First-principles data

Q: What does PET-OMat-S (machine-learned potential) give for Ti2MnRu3 [P4/mmm]?
A: The lowest zone-centre optic mode frequency (negative when imaginary) is 107.3 cm^-1.

Task: estimate the GGA-PBEsol result for trigonal Sn3Ni2Co [P-3m1].
Answer: DOS near EF (about ±0.2 eV) 0.498 states/eV per atom, G_Hill 20.15 GPa, modulus of elasticity (Hill average) 57.54 GPa, C11 156.3 GPa, C12 120.3 GPa and C13 122.0 GPa

Task: estimate the PBEsol+D3(BJ) result for SrAu3Al2 [P6/mmm].
Answer: formation energy per atom -0.6 eV/atom

Task: estimate the r2SCAN meta-GGA result for Ge6Si5C5 [Cm] (at 6 GPa).
Answer: theoretical band-gap energy 0.0 eV

Task: estimate the r2SCAN meta-GGA result for trigonal Cr4Mo2V3 [P-3m1] (at p = 20 GPa).
Answer: unit-cell parameter a 4.075 Å, unit-cell edge length c 7.521 Å, mass density 8.488 g cm⁻³, mean nearest-neighbour distance 2.463 Å, minimum first-shell coordination distance d_min of Mo 2.490 Å and distance from molybdenum to the furthest atom in its first coordination sphere 2.876 Å

Q: What does r²SCAN+rVV10 give for Sc4CoCu2Ga [R-3m]?
A: The volume per atom is 17 A^3/atom.

Q: What does HLE17 give for SbSeBr [P3m1] (P3m1 order with 12% unlike pairs)?
A: The DOS near EF (about ±0.4 eV) is 0.447 states/eV per atom.

Q: What does r²SCAN+D3(BJ) give for hexagonal Mo2WZrS8 [P-6m2]?
A: The unit-cell parameter a is 3.261 Å, the unit-cell edge length c is 24.62 Å, the mass density is 5.298 g cm⁻³ and the mean nearest-neighbour distance is 2.443 Å.

Task: estimate the r2SCAN meta-GGA result for ScAl4N5 [Immm] (-1.2% biaxial strain in the (001) plane).
Answer: unit-cell parameter a 2.877 Å, cell parameter along the b axis 4.149 Å, unit-cell edge length c 14.67 Å, mass density 4.228 g cm⁻³, mean nearest-neighbour distance 2.010 Å and minimum first-shell coordination distance d_min of Al 1.979 Å

Task: estimate the HSE06+BSE result for monoclinic C7F5N [Pc].
Answer: binding energy of the lowest zero-momentum exciton 2.241 eV, lowest bright exciton energy 3.210 eV and real part of the complex refractive index at 589 nm with excitonic effects 1.776

Q: What does vdW-DF-C09 give for SrMgSn2O6 [R3] (on the lattice of MgCdSn2O6)?
A: The theoretical band-gap energy is 2.6 eV.

Task: estimate the GGA-PBEsol result for tetragonal PtCo2Hf2 [P4/mbm].
Answer: bulk modulus 195 GPa

Q: What does OFR2 give for orthorhombic Pd2AgY3Si2Ge [Amm2] (uniaxially strained by +3% along [100], zero transverse strain)?
A: The DOS near EF (about ±0.2 eV) is 0.572 states/eV per atom.

Task: estimate the GGA-PBEsol result for orthorhombic ordered Hg0.75Zn0.25Te [Pmm2].
Answer: energy relative to the ordered I-42m structure 2.899 meV per atom

Task: estimate the HSE06 hybrid DFT result for rhombohedral Zn5Mg2S5Se2 [R3m].
Answer: theoretical band-gap energy 2.8 eV

Q: What does PBEsol+DMFT give for bixbyite-type Ni2O3?
A: The largest long-lived d-shell local moment in the paramagnetic state is 0.967 μ_B, the largest instantaneous d-shell magnetic moment is 1.480 μ_B and the mass enhancement m*/m is 4.518.

Task: estimate the OFR2 result for TaHf7 [I4/mmm] (remark: doubtful: the cells may differ in a second way, such as a distortion that only some of them made, so their differences needn't come from the stated change).
Answer: DOS near EF (about ±0.2 eV) 1.527 states/eV per atom

Q: What does SevenNet-0 (machine-learned potential) give for Ni2SbAsO8 [Imm2]?
A: The lowest zone-centre optic mode frequency (negative when imaginary) is 94.63 cm^-1.

Q: What does SevenNet-0 (machine-learned potential) give for ScAu2Ga7 [I4/mmm]?
A: The bulk modulus is 68 GPa.

Q: What does PET-OMat-S (machine-learned potential) give for trigonal AgScSe2 [P-3m1] (+2.25% (10-10) biaxial strain)?
A: The volume per atom is 23 A^3/atom.

Q: What does r2SCAN meta-GGA give for RuRh4Ni5 [P3m1] (+2.25% biaxial strain in the (0001) plane, other dimensions held)?
A: The DOS near EF (about ±0.2 eV) is 1.342 states/eV per atom, the spin polarization ratio near the Fermi energy is -35.21 %, the largest atomic spin magnetic moment is 1.035 μ_B and the mean in-plane stress σ∥ (positive = tensile) is 10.94 GPa.

Task: estimate the HSE06 hybrid DFT result for orthorhombic AlAg3S4 [Fmm2].
Answer: DOS near EF (about ±0.4 eV) 0.516 states/eV per atom

Q: What does MACE-MPA-0 (machine-learned potential) give for monoclinic Ni3Co5Fe2 [C2/m] (remark: without LO-TO splitting)?
A: The highest phonon wavenumber at q = 0 (without LO–TO splitting) is 237 cm^-1.

Q: What does GGA-PBEsol give for Ag2Zn2AlGaSe6 [P1] (-1.5% uniaxial strain along [010]) (remark: doubtful: the gap is so narrow that the bands may be inverted)?
A: The directional harmonic mean hole mass ⟨1/mh*⟩⁻¹ is 0.796 m0.

Task: estimate the PET-OMat-S (machine-learned potential) result for Sc4Ir3 [R-3m] (-0.5% uniaxial strain along [11-20]).
Answer: volume per atom 19 A^3/atom

Task: estimate the HSE06 hybrid DFT result for tetragonal Pd6MnTa [P4/mmm] (at p = 15 GPa).
Answer: theoretical band-gap energy 0.0 eV

Task: estimate the r2SCAN meta-GGA result for 1T-PtSe2 [P-3m1] (remark: doubtful: it includes the strain energy of another functional's geometry).
Answer: formation energy per atom -0.4 eV/atom

Q: What does GGA-PBEsol give for tetragonal La2Sb [I4/mmm] (+1.2% (001) biaxial strain)?
A: The volume per atom is 32 A^3/atom.
When unstrained La2Sb (I4/mmm) is measured, the volume is 32.32 Å³/atom (diffraction).

Task: estimate the DFT-LDA result for rhombohedral Hf3N2 [R-3c].
Answer: DOS near EF (about ±0.2 eV) 0.388 states/eV per atom

Task: estimate the PBE0 result for trigonal Bi2Sb4SeTe8 [P3m1] (sheared by +2.25% between the [1-100] and [11-20] axes).
Answer: theoretical lowest direct bandgap 0.958 eV

Task: estimate the GGA-PBEsol result for rock-salt ErP (+3.6% (110) biaxial strain) (remark: not the ground state).
Answer: DOS near EF (about ±0.2 eV) 3.004 states/eV per atom, Fermi-surface average of vF 0.816 10⁵ m/s, spin polarization ratio near the Fermi energy -90.29 %, largest atomic spin magnetic moment 2.672 μ_B, elastic strain energy -10.01 meV per atom and mean in-plane stress σ∥ (positive = tensile) 4.794 GPa
In experiments on unstrained ErP (Fm-3m), the ordered moment is 5.7 μB (for Er).

Task: estimate the r²SCAN+D3(BJ) result for Hf2SnS2Se4 [P3m1] (at 1 GPa).
Answer: electron effective mass 0.45 m0